| crystal | space group | case | theory | remark | result | measured |
|---|---|---|---|---|---|---|
| AlGaO3 | R32, No. 155 | N-on-O substitution (NO) (site 2 of 2), x_N = 4.17% | HSE06@PBE | doubtful | calculated largest spacing between adjacent energy levels near the Fermi level 2.552 eV | AlGaO3 (alloy, R-3c): band gap = 6.45 eV (film, XPS energy-loss onset) |
| dipotassium telluride | Fm-3m, No. 225 | (111) face, 19.0 Å thick layer | PBEsol | - | valence band maximum below the vacuum level 3.5 eV | - |
| CoCuAl | I4mm | (110) surface, 10.0 Å film | r2SCAN | doubtful: it includes the strain energy of another functional's geometry | surface formation energy 2.0 J/m² | - |
| ZrHf5N6 | C2/m, No. 12 | - | MACE-MPA-0 (machine-learned potential) | - | Hill shear modulus 128.7 GPa; VRH Young's modulus 333.8 GPa; VRH Poisson's ratio 0.297; polycrystalline longitudinal sound velocity 5.956 km s⁻¹; transverse wave speed cT in a polycrystalline solid 3.199 km s⁻¹; elastic Debye temperature θD 467.8 K | - |
| wurtzite CdTe | P63mc | (10-10) surface, 8.1 Å film | PBE | - | ⟨dNN⟩ 2.792 Å; height difference between the highest and lowest nuclei in the film 5.954 Å; minimum interatomic distance 2.745 Å | - |
| MoW2Ge2Si4 | Fmm2, No. 42 | - | r2SCAN | - | a 4.597 Å; b 13.78 Å; c-axis lattice parameter 7.933 Å; crystal density 9.532 g/cm³; ⟨dNN⟩ 2.596 Å; minimum interatomic distance 2.578 Å | - |
| GaAl2As3 | I-4m2, No. 119 | (100) face, 4.0 Å thick layer | PBE | - | surface formation energy 0.5 J/m² | - |
| niobium monoarsenide | I41md, No. 109 | (110) face, 6.1 Å thick layer | LDA | - | E_vac − EF 4.1 eV | - |
| Sn3HfS4Se4 | Pm, No. 6 | two-dimensional (2D) nanosheet, 2-layer | HSE06@PBE | doubtful | valence band maximum below the vacuum level 6.4 eV | - |
| ordered GeZr0.5Ti0.5O4 | C222, No. 21 | - | PBE | - | formation energy from the elements -2.3 eV per atom | - |
| InGaPAs | R3m | (11-20) surface, 4.1 Å film | PBEsol | - | surface formation energy 0.5 J/m² | - |
| VTi2CN2 | P-3m1, No. 164 | - | PBE | doubtful | electronic DOS in a window of about ±0.4 eV centered on the Fermi energy 0.488 states/eV per atom | - |
| Hf2MgN3I | P4/mmm, No. 123 | (110) face, 4.5 Å thick layer | PET-OMat-S (machine-learned potential) | - | surface formation energy 0.4 J/m² | - |
| ordered Sn0.5Si0.5O2 | P-421m, No. 113 | (100) face, 6.7 Å thick layer | PBE | - | valence band maximum below the vacuum level 7.5 eV | - |
| GaAs | - | (110) film, about 8 Å thick, with Sb for the outermost As | HSE06@PBE | - | conduction band minimum below the vacuum level 3.6 eV | - |
| eta-Sn4Au | Ccce, No. 68 | (110) face, 8.6 Å thick layer | r2SCAN | - | E_vac − EF 4.2 eV | - |
| silver tetrachloroaluminate | C2/m, No. 12 | - | rev-vdW-DF2 | - | harmonic mean of the directional hole effective masses 3.024 mₑ | - |
| fcc nickel | - | - | revPBE | doubtful | net magnetization 0.6 μB/atom | saturation moment per atom = 0.62 μB (ground state) |
| plumbous oxide | P4/nmm, No. 129 | two-dimensional (2D) nanosheet, 1-layer slab | HSE06@PBE | - | calculated smallest direct gap 3.551 eV | bulk PbO (P4/nmm): smallest direct gap = 2.84 eV (300 K, optical absorption) |
| ordered Cd0.2Hg0.8Te | F222, No. 22 | Cu-on-Hg substitution (CuHg) (site 1 of 2), substitution level 1/12 | PBEsol | - | substitutional energy 0.5 eV | - |
| Nb2MoSi6 | C222 | neutral Nb vacancy, 36-atom cell, from the pure elements | PET-MAD-S 1.6 (machine-learned potential) | - | formation enthalpy 3.9 eV | - |
| TaMoS2Se2 | P3m1 | Cl substituting for S (next to 3 Mo), under -1.5% of biaxial strain in the (0001) plane, 1 in 8 | PBE+D3(BJ) | - | substitutional energy 0.6 eV | - |
| Mg5S4Te | R-3m | neutral Mg vacancy (site 2 of 3), 30-atom cell, from the pure elements | PBEsol | - | formation enthalpy 2.7 eV | - |
| NiBr2 | R-3m | sheet, 2 layers | PBE+D3(BJ) | - | valence band maximum below the vacuum level 5.9 eV | - |